Within DFT (LDA), K3RhClF5 (Cm) (remark: doubtful) is found to have a m<sub>e</sub>* of 3.73 m_0. Within DFT-PBEsol, tetragonal Sr₂HFBr₂ (#115) (in the unit cell of Ba₂HFBr₂) is found to have a m<sub>e</sub>* of 0.49 m_0. PbCdF4 (C2/m) (on the lattice of PbCuF4) was studied in DFT-r2SCAN, where its m<sub>e</sub>* equals 0.54 m_0. C4H6N4O3S2 (P-1) (at 3 GPa) was studied in r2SCAN+D3(BJ), where its m<sub>e</sub>* equals 2.51 m_0. KFeAlH6 (P312) was studied in MS2, where its m<sub>e</sub>* equals 1.55 m_0. carbonyl sulfide (R3m) was studied in DFT (LDA), where its m<sub>e</sub>* equals 1.25 m_0. ordered Cd<sub>0.8</sub>Zn<sub>0.2</sub>Se (I-4) was studied in DFT-HSE06, where its m<sub>e</sub>* equals 0.11 m_0. Within PBEsol+D3(BJ), bismuth oxyselenide (I4/mmm) (+0.75% uniaxial strain along [100]) (remark: doubtful: the result may have an error that comes from the set-up or the analysis) is found to have a m<sub>e</sub>* of 0.16 m_0. Measurements on unstrained Bi2O2Se (tetragonal anti-ThCr2Si2 type, I4/mmm) find an electron mass of 0.17 m_e (single crystal, in the basal plane, Shubnikov-de Haas). C8H12O4 (P-1) was studied in rVV10 (remark: doubtful), where its m<sub>e</sub>* equals 4.95 m_0. C<sub>6</sub>H<sub>4</sub>BrNO (P2<sub>1</sub>/c) (at 6 GPa) was studied in DFT (LDA), where its m<sub>e</sub>* equals 2.88 m_0. Ag<sub>6</sub>AsPO<sub>8</sub> (R3) (-1.5% biaxial strain in the (10-10) plane) was studied in DFT-r2SCAN, where its m<sub>e</sub>* equals 0.51 m_0. titanium dichloride (Fmm2) (+1% biaxial strain in the (010) plane, other dimensions held) was studied in DFT (LDA) (remark: doubtful), where its m<sub>e</sub>* equals 1.01 m_0. C6H17AsN2O5 (P-1) was studied in r2SCAN+D3(BJ) (remark: doubtful: the cell isn't fully relaxed), where its m<sub>e</sub>* equals 0.86 m_0. WO3 (Pbcn) (+3.6% uniaxial strain along [001], other dimensions held) was studied in DFT-HSE06, where its m<sub>e</sub>* equals 0.42 m_0. In the lab, unstrained WO3 (P21/c) shows an electron mass of 0.9 m_e (298 K, approximate value). lead zirconate (P4mm) (on the lattice of PbSnO3) was studied in DFT-r2SCAN, where its m<sub>e</sub>* equals 0.31 m_0. NaNCO (R3m) (+2.4% biaxial strain in the (0001) plane) was studied in TASK, where its m<sub>e</sub>* equals 0.67 m_0. powellite (calcium molybdate) (+2.25% shear strain between [110] and [001]) was studied in DFT-HSE06, where its m<sub>e</sub>* equals 2.36 m_0. Within DFT-HSE06, K<sub>2</sub>SeCl<sub>2</sub>Br<sub>4</sub> (I4/m) is found to have a m<sub>e</sub>* of 0.55 m_0. ScCsMo<sub>2</sub>O<sub>8</sub> (P-3m1) was studied in GAM, where its m<sub>e</sub>* equals 1.19 m_0. BaBi2HfO6 (R3) (+2.25% shear strain between [0001] and [1-100]) was studied in DFT-r2SCAN (remark: doubtful), where its m<sub>e</sub>* equals 0.85 m_0. CsZnP (P-6m2) (-0.8% uniaxial strain along [1-100]) was studied in DFT-PBEsol, where its m<sub>e</sub>* equals 0.18 m_0. Within DFT-PBEsol, tetragonal LiYO2 (I41/amd) is found to have a m<sub>e</sub>* of 0.47 m_0. Within LDA+U, ZrTiO4 (I41md) (at 12 GPa) is found to have a m<sub>e</sub>* of 0.99 m_0. Within r2SCAN+D3(BJ)-ATM, C16F8I2 (P21/c) (at 8 GPa) is found to have a m<sub>e</sub>* of 2.03 m_0. HfRuCl<sub>6</sub> (P-31m) was studied in r2SCAN+rVV10 (remark: doubtful), where its m<sub>e</sub>* equals 1.89 m_0. Ba2CdBi2 (Cmc21) was studied in mTASK, where its m<sub>e</sub>* equals 0.16 m_0. silver dicyanamide (Cmcm) (+1% uniaxial strain along [001]) was studied in TASK, where its m<sub>e</sub>* equals 0.47 m_0. GaSeBr<sub>7</sub> (Pc) (+1% uniaxial strain along [100]) was studied in rev-vdW-DF2, where its m<sub>e</sub>* equals 1.71 m_0. Within GLLB-SC, Hf<sub>4</sub>ZrS<sub>6</sub>Se<sub>4</sub> (P3m1) (at 0.5 GPa) is found to have a m<sub>e</sub>* of 0.64 m_0. Within rVV10, C<sub>2</sub>H<sub>7</sub>ClN<sub>4</sub>O<sub>4</sub>Te (P-1) is found to have a m<sub>e</sub>* of 3.48 m_0. Within HISS+SOC, BeZn3Te3S (R3m) is found to have a m<sub>e</sub>* of 0.26 m_0. Within vdW-DF, LiAgSO4 (I-4) is found to have a m<sub>e</sub>* of 0.61 m_0.